Computed values

hexagonal ordered In₀.₅Ga₀.₅Se in P6₃mc was studied in PET-MAD-S 1.6+D3(BJ) (machine-learned potential) (remark: without LO-TO splitting), where its ω_max(Γ) equals 267 cm-1.
orthorhombic PbSn₃O₈ in Cmmm was studied in PBE (remark: doubtful: it includes the strain energy of another functional's geometry), where its formation energy per atom equals -1.27 eV/atom.
Within PBE, a film with its surfaces parallel to the (101̄0) planes of CdSe (film thickness ~15 Å) is found to have a conduction band minimum below the vacuum level of 4.58 eV.
Within PBE, rhombohedral ordered PbS₀.₈Te₀.₂ in R3̄m (remark: without LO-TO splitting) is found to have an ω_max(Γ) of 220 cm-1.
A (110) film of Na2HgO2 (about 7 Å thick, with Pb for the outermost Hg) was studied in PBE, where its conduction band minimum below the vacuum level equals 2.98 eV.
monoclinic HfZr₂S₄Se₂ in Cm was studied in HSE06@PBE, where its calculated energy band gap equals 1.37 eV.
monoclinic WSeTe in Cm was studied in rVV10, where its unit-cell parameter a equals 28.29 Å, its lattice constant b equals 3.472 Å and its lattice parameter c equals 6.005 Å.
Within PBE, a (010)-oriented monoclinic Ga₂Al₃As₂Sb₃ surface in Cm (film thickness 4.3 Å) is found to have a VBM depth below vacuum of 5.19 eV.
Within AM05+SOC, the point defect Sb_Ge (next to 3 Si and 1 Sn) in trigonal SnSi₂Ge₃ in P3m1 (16.7% Sb substitution) is found to have an electronic density of states near the Fermi level (within about 0.4 eV) of 0.283 states/eV per atom.
Within PBE, a (101)-oriented ThCr2Si2-type BaCo₂As₂ surface in I4/mmm (film thickness 11.4 Å) is found to have a net magnetization of 0.00 μ_B/atom.
The point defect Cu_Pd (site 2 of 2) in monoclinic Co₄Pd₃ in C2/m (16.7% Cu substitution) was studied in PBEsol, where its unit-cell parameter a equals 11.05 Å, its lattice constant b equals 2.601 Å, its lattice parameter c equals 6.322 Å, its average of the 12 shortest interatomic distances from the doping site equals 2.614 Å and its volume change per atom equals -1.910 %.
Within MACE-MPA-0 (machine-learned potential), the (100) surface of BaH2 in Pnma (6.6 Å film) is found to have a surface energy of 0.45 J/m².
a (010)-oriented Ga-I surface (film thickness 7.6 Å) was studied in PET-MAD-S 1.6 (machine-learned potential), where its surface energy equals 0.98 J/m². In experiments on Ga (Cmce), the mean surface energy is 0.77 J/m² (293 K).
The point defect Au_Pb in orthorhombic PbF₂ (1 out of 8) was studied in PBE, where its total spin moment per cell equals 1 μB and its maximum atom-resolved spin moment equals 0.602 μB.
Within PBEsol, a (111)-oriented cubic Ti₃Ag surface in Pm3̄m (film thickness 11.7 Å) is found to have a D(EF) of 1.958 states/eV per atom.
Within PBE+D3(BJ), the point defect Tiᵢ× in trigonal HfTiSSe₃ in P3m1 (24-atom cell, chemical potentials of the pure elements) is found to have a formation energy E_f of -1.88 eV.
pyrite-type IrO₂ was studied in LDA, where its electronic density of states near the Fermi level (within about 0.4 eV) equals 0.621 states/eV per atom.
The (010) surface of Ge2SeTe in Cm (10.1 Å film) was studied in r2SCAN, where its VBM depth below vacuum equals 5.04 eV.
A two-dimensional (2D) nanosheet of orthorhombic ordered W₀.₅Mo₀.₅S₂ in Pmmn (layer number N = 1) was studied in r2SCAN+rVV10, where its calculated energy band gap equals 1.93 eV. Experimentally, W0.5Mo0.5S2 (alloy, P63/mmc) has an optical gap of 1.87 eV (1 layer, reflectance contrast at room temperature).
Within PBEsol, rhombohedral VTiCN in R3m is found to have a unit-cell parameter a of 2.943 Å and a lattice parameter c of 14.49 Å.
a (112̄0)-oriented rhombohedral ordered PbTe₀.₅S₀.₅ surface in R3̄m (film thickness 8.7 Å) was studied in optB88-vdW, where its conduction band minimum below the vacuum level equals 3.57 eV.
Within r2SCAN, hexagonal KAu₄In₆ in P6̄m2 is found to have an electronic density of states near the Fermi level (within about 0.4 eV) of 0.317 states/eV per atom.
A neutral Sn-on-Se antisite (site 3 of 3) in Ca3SnSe4 in Pmmm (32-atom cell) was studied in r2SCAN+D3(BJ) (remark: doubtful: the moment doesn't fit the electron count, so bands are partly filled on this k-mesh), where its total spin moment per cell equals 1.333 μB and its maximum atom-resolved spin moment equals 0.381 μB.
hexagonal ScV₂N₂Br in P6̄m2 was studied in PBE, where its electronic density of states near the Fermi level (within about 0.4 eV) equals 0.715 states/eV per atom.